CaPd2Ge2 in P4/nmm | r2SCAN | density: 7.04 g/cm³ | energy above competing phases: 32 meV/atom | cohesive energy: 4.31 eV/atom | states at Fermi level: 0.45 per eV per atom
Zn3PoBr4 in P1 | r2SCAN with spin-orbit coupling | Rashba coefficient of the conduction edge in r2SCAN: 0.87 eV Å | share of the conduction edge's spins on one axis in r2SCAN: 58 % | overall share of the conduction edge's spins on one axis in r2SCAN: 58 % | valley splitting of the valence edge in r2SCAN: 0.000 meV
tetragonal BaTl2Pb2 in I4/mmm, #139 | r2SCAN | formation energy: -0.3 eV/atom
orthorhombic PdGeS in Pca2_1, #29 | r2SCAN | calculated band gap: 0.3 eV
MgBe4S5 in C2 | r2SCAN | density: 2.31 g/cm³ | energy above competing phases: 50 meV/atom | cohesive energy: 4.43 eV/atom
tetragonal Hg3Se2Cl2 in P-4m2, #115 | r2SCAN+rVV10 | formation energy: -0.5 eV/atom
trigonal ScBe2Ge2 in P-3m1, #164 | r2SCAN | formation energy: -0.3 eV/atom
tetragonal RuGaAl in P4/mmm, #123 | r2SCAN+rVV10 | lowest plasma frequency of any direction: 1.35 eV | highest plasma frequency of any direction: 1.82 eV | root-mean-square Fermi velocity: 2.56 10⁵ m/s | resistivity times mean free path: 64.5 10⁻¹⁶ Ω m² | resistivity times mean free path, along the best axis: 47.1 10⁻¹⁶ Ω m² | resistivity times mean free path, along the worst axis: 79.2 10⁻¹⁶ Ω m²
orthorhombic Rb2PtP2 in Cmcm, #63 | r2SCAN | electronic permittivity: 7.00
hexagonal MgRh6P4 in P-6m2, #187 | PBE | volume: 14 Å³/atom; vs measured: volume 13.69 Å³/atom (diffraction)
Cu3CdSeI3 in P-3m1 | r2SCAN+D4 | net magnetic moment: 0.0 μB/atom
orthorhombic Li4TiO4 in Cmcm, #63, temperature: 300 | r2SCAN | lattice thermal conductivity in its best direction at 300 K by the Boltzmann equation in r2SCAN: 12.22 W/(m K) | mean lattice thermal conductivity with one isotope of each element at 300 K by the Boltzmann equation in r2SCAN: 10.25 W/(m K) | share of the heat-carrying phonons' scattering that is by four-phonon collisions at 300 K by the Boltzmann equation in r2SCAN: 8 % | free path beyond which half of the heat is carried at 300 K by the Boltzmann equation in r2SCAN: 29.0 nm
monoclinic NaNbB2O6 in Cc, #9 | r2SCAN+rVV10 | density: 3.21 g/cm³ | energy above competing phases: 63 meV/atom | cohesive energy: 6.41 eV/atom
rhombohedral La2Hg2Cd12Zn3 in R-3m, #166 | r2SCAN | net magnetic moment: 0.0 μB/atom
orthorhombic BaBiO2I in Cmcm, #63 | r2SCAN+rVV10 | net magnetic moment: 0.0 μB/atom
tetragonal LiYS2 in I4_1/amd, #141 | r2SCAN | net magnetic moment: 0.0 μB/atom
orthorhombic LiVPO4 in Pnma, #62 | harmonic phonons (r2SCAN+U, with PBEsol+U's Born charges) | lowest optical phonon at Γ (negative if imaginary) by r2SCAN+U: 115 cm⁻¹ | highest phonon at Γ without the LO shift by r2SCAN+U: 1143 cm⁻¹ | lowest phonon among the waves that double the cell (negative if imaginary) by r2SCAN+U: 65 cm⁻¹ | most imaginary phonon (negative, or 0 if there is none) by r2SCAN+U: 0 cm⁻¹ | top of the phonon spectrum by r2SCAN+U: 1170 cm⁻¹ | mean phonon frequency by r2SCAN+U: 470 cm⁻¹
trigonal La3Ga5SnO14 in P321, #150 | r2SCAN | formation energy: -2.6 eV/atom
tetragonal ordered RbIn0.5Al0.5As2 in P4_2/m, #84 | r2SCAN+rVV10 | field gradient Vzz at As: 24.51 10²¹ V/m² | asymmetry η of the gradient at As: 0.37 | quadrupole resonance frequency of ⁷⁵As: 94.3 MHz | quadrupole coupling of ⁷⁵As: 184.34 MHz
triclinic Mg(ClO2)2 in P-1, #2 | HSE06 | calculated least direct gap: 3.75 eV
tetragonal YbSnAs in P4/nmm, #129 | r2SCAN | formation energy: -0.9 eV/atom
KNaTl2Te4 in I422 | r2SCAN+rVV10 | density: 6.22 g/cm³ | energy above competing phases: 40 meV/atom | cohesive energy: 2.68 eV/atom
orthorhombic Cs2SrHfO4 in C222_1, #20 | r2SCAN | density: 5.00 g/cm³ | cohesive energy: 5.31 eV/atom
NaSrAsTe3 in P1 | r2SCAN+rVV10 | formation energy: -0.9 eV/atom